Computed values

| Crystal | Space group | Case | lab value | Method | Remark | Result |
|---|---|---|---|---|---|---|
| BaScLiSSe2 | Cmcm | - | - | r2SCAN | - | ΔH_f -2.1 eV per atom |
| ScBiS3 | R3c | -2% equibiaxial strain in (0001) | - | PET-OMAD-S (machine-learned potential) | - | strain energy 5.689 meV atom⁻¹; half-trace of the in-plane stress tensor (compression negative) -1.962 GPa |
| In3GaAl6As6Sb4 | C2 | - | - | GLLB-SC | - | calculated E_gap 1.4 eV |
| Na2TlInCl4 | Imma | - | - | PET-MAD-S 1.6 (machine-learned potential) | - | ΔH_f -1.6 eV per atom |
| Cu7Ag | P-6m2 | - | - | PBEsol+D3(BJ) | - | average DOS within approximately ±0.2 eV of the Fermi level 0.348 states/eV per atom |
| ScAlSi2 | P-3m1 | at the lattice parameters of YAlSi2 | - | PBEsol | - | elastic stiffness coefficient c33 73.37 GPa; elastic stiffness coefficient c44 30.51 GPa; Poisson's ratio (Hill) 0.297; polycrystalline longitudinal sound velocity 5.835 km s⁻¹; S-wave velocity of the polycrystalline material 3.135 km s⁻¹; Debye temperature from elastic wave velocities 389.4 K |
| Ca4NiO6 | R-3c | - | - | r2SCAN | - | Voigt–Reuss–Hill shear modulus 72.49 GPa; E_Hill 182.2 GPa; elastic stiffness coefficient c11 210.3 GPa; elastic stiffness coefficient c12 81.10 GPa; elastic stiffness coefficient c13 69.47 GPa |
| Ca2NbN3 | C2/c | - | - | PET-MAD-S 1.6 (machine-learned potential) | - | ΔH_f -1.4 eV per atom |
| Rb2AgHoF6 | P4/mcc | - | - | HSE06 | - | largest atomic spin magnetic moment 3.927 μ_B |
| ZnTiF6 (zinc hexafluorotitanate) | Fm-3m | under 4 GPa pressure | - | LC-ωPBE | - | calculated E_gap 12.2 eV |
| FeCo2Rh | Pmm2 | - | - | PBEsol | not the ground state | wavenumber of the lowest-lying optical phonon at the Brillouin zone centre (negative if imaginary) 133.5 cm⁻¹ |
| Sr2CaPBi | P4/mmm | at 1.5 GPa | - | LDA | - | calculated E_gap 0.0 eV |
| Nb2V3Mo | R-3m | -2% equibiaxial strain in (0001) | - | r2SCAN | doubtful: the average over energy may be far from the value at the Fermi level itself, and can even change the other way | average DOS within approximately ±0.2 eV of the Fermi level 0.654 states/eV per atom |
| TiMnIr | Imma | at the lattice parameters of ZrMnIr | - | PBEsol | - | average DOS within approximately ±0.2 eV of the Fermi level 1.298 states/eV per atom; largest atomic spin magnetic moment 2.422 μ_B |
| Ca2RuPtO6 | C2/m | - | - | r²SCAN+SOC | - | average DOS within approximately ±0.2 eV of the Fermi level 0.090 states/eV per atom; largest atomic spin magnetic moment 1.497 μ_B; highest atom-resolved orbital moment m_L in absolute value 0.076 μ_B |
| Re3MoO12 | Pmmm | - | - | r2SCAN | - | cell volume per atom 13 Å^3/atom |
| Sc3Ti2N4 | R-3m | at the lattice parameters of Sc3Zr2N4 | - | N12 | - | average DOS within approximately ±0.2 eV of the Fermi level 0.490 states/eV per atom |
| LaHfBiO6 | P312 | - | - | HSE06 | doubtful | harmonic average of the effective mass of holes over crystal directions 3.159 m_0 |
| FeZrF6 | P4/mmm | P4/mmm chemical order, 67% hetero-pairs | - | PBEsol | - | average DOS within approximately ±0.4 eV of the Fermi level 0.397 states/eV per atom; spin polarization near the Fermi level -98.70 %; largest atomic spin magnetic moment 3.450 μ_B; total energy with respect to the Fm-3m-ordered phase 50.24 meV atom⁻¹ |
| EuNi2Sb2 | I4/mmm | - | - | PBEsol | - | total magnetic moment per atom 1.4 Bohr magnetons per atom |
| Ba3SrPb2O6 | P-3m1 | - | - | r²SCAN+rVV10 | - | ΔH_f -2.4 eV per atom |
| Ba4SnBr10 | I4/m | - | - | GLLB-SC | - | calculated E_gap 5.8 eV |
| MnVB6 | Cm | - | - | PBEsol | - | cell volume per atom 7 Å^3/atom |
| FePO4 | C2 | - | - | PBEsol+SOC | - | total magnetic moment per atom 0.0 Bohr magnetons per atom |
| ordered Ge0.125Si0.875 | P-4m2 | - | - | r2SCAN | - | lattice parameter a 3.864 Å; unit cell dimension c 10.93 Å; density ρ 2.739 g/cm^3; average nearest-neighbour interatomic distance 2.362 Å |
| W3FeCo4 | I4/mmm | - | - | PBEsol | - | ΔH_f 0.0 eV per atom |
| SiBi4Te7 | P-3m1 | - | - | r²SCAN+rVV10 | - | cell volume per atom 33 Å^3/atom |
| C2Cl4N3P | Cmcm | under 4 GPa pressure | - | PET-MAD-S 1.6+D3(BJ) (machine-learned potential) | - | wavenumber of the lowest-lying optical phonon at the Brillouin zone centre (negative if imaginary) 44.18 cm⁻¹ |
| CrNi2AuN | P4/mmm | - | - | LDA | not the ground state | total magnetic moment per atom 0.5 Bohr magnetons per atom |
| ThRhAs | P4/nmm | - | - | HSE06 | - | calculated E_gap 0.0 eV |
| CoNi3Ag4 | R3m | - | - | EAM (force field) | - | elastic stiffness coefficient c44 36.88 GPa; Poisson's ratio (Hill) 0.356; polycrystalline longitudinal sound velocity 4.371 km s⁻¹; S-wave velocity of the polycrystalline material 2.067 km s⁻¹; Debye temperature from elastic wave velocities 284.4 K |
| alpha-cristobalite silica | P41212 | - | volume 14.35 Å³/atom (diffraction) | rigid-ion Morse (force field) | - | cell volume per atom 13 Å^3/atom |